First-principles data

MACE-MPA-0 (machine-learned potential) run on Cd4Mg3S5Se2 (R3m, #160) (remark: without LO-TO splitting) finished: highest zone-center phonon = 346 cm⁻¹
LDA run on GaSe (P63/mmc) finished: volume = 23.6 Å³ per atom; vs observed: GaSe (P-6m2): volume = 24.14 Å³/atom (diffraction)
LAK run on LaMg2Pd2Si4Y (C222, #21) finished: density of states within about 0.4 eV of the Fermi level = 0.234 states/eV per atom
r2SCAN run on Cd2Li2Na2SSe3 (C2, #5) finished: hole mass (harmonic mean over directions) = 0.641 m_e